Computed values

BiSbTe<sub>3</sub>, freestanding sheet by DFT-PBE => E<sub>vac</sub> − E<sub>CBM</sub> 4.43 eV
strontium zinc tungstate [No. 14], (001) plane strained biaxially by -2% by DFT (LDA) => average in-plane stress (σ<sub>xx</sub> + σ<sub>yy</sub>)/2 (tensile > 0) -4.133 GPa
2H-SiGe by DFT (r2SCAN) (remark: doubtful: it includes the strain energy of another functional's geometry) => formation energy per atom 0.04 eV/atom
Sn<sub>3</sub>SiO<sub>8</sub> [No. 65], +3% strain along [001], no Poisson relaxation by DFT-PBE (remark: doubtful) => ε(0) 15.3
NaSrIn<sub>3</sub>P<sub>4</sub> [No. 215] by DFT-PBE => calculated lowest direct band-gap energy E<sub>dir</sub> 0.267 eV
Mo<sub>2</sub>Se<sub>3</sub>Te [No. 164], P-3m1-ordered, unlike-pair fraction 6% by DFT (LDA) (remark: doubtful: it includes the strain energy of another functional's geometry) => configurational energy relative to the ordered P3m1 structure containing 6% unlike pairs 1.877 meV per atom
rocksalt germanium selenide by DFT-PBEsol => V/N 22.3 Å³/atom [experiment: GeSe (Pnma): volume = 22.91 Å³/atom (diffraction)]
In<sub>2</sub>Ga<sub>2</sub>As<sub>3</sub>F<sub>3</sub> [No. 146] by DFT (r2SCAN) => calculated bandgap energy 0.00 eV
ScBN<sub>2</sub> [No. 156] by DFT-PBEsol => calculated lowest direct band-gap energy E<sub>dir</sub> 1.927 eV
rubidium bromide [No. 225], in the unit cell of RbI by RPBE => average electron effective mass 0.47 mₑ
RuCoNi<sub>2</sub> [No. 9], +1.2% uniaxial deformation along [100] by SevenNet-l3i5 (machine-learned potential) => V/N 11.6 Å³/atom
Co<sub>3</sub>NiAl<sub>4</sub> [No. 146], -0.5% uniaxial deformation along [11-20] by CHGNet 0.3.0 (machine-learned potential) => V/N 12.1 Å³/atom
Li<sub>2</sub>Ga<sub>2</sub>SeTe<sub>3</sub> [No. 42] by DFT-PBEsol => ρ<sub>calc</sub> 5.239 g/cc, mean nearest-neighbour distance 2.703 Å, unit cell dimension a 6.546 Å, unit-cell parameter b 11.12 Å, c lattice constant 10.72 Å, average of the 10 shortest interatomic distances from the Li site 3.265 Å
Zn<sub>3</sub>S<sub>2</sub>Te [No. 119], (001) plane strained biaxially by -4.5% by Stillinger-Weber (force field) => V/N 22.2 Å³/atom
RuIr<sub>2</sub> [No. 38] by PET-OMat-S (machine-learned potential) => V/N 14.3 Å³/atom
PbZnS2 [R-3m] by MACE-MPA-0 (machine-learned potential) => C<sub>11</sub> 75.26 GPa, C<sub>12</sub> 72.91 GPa, C<sub>13</sub> 51.75 GPa, C<sub>33</sub> 119.5 GPa, C<sub>44</sub> 24.90 GPa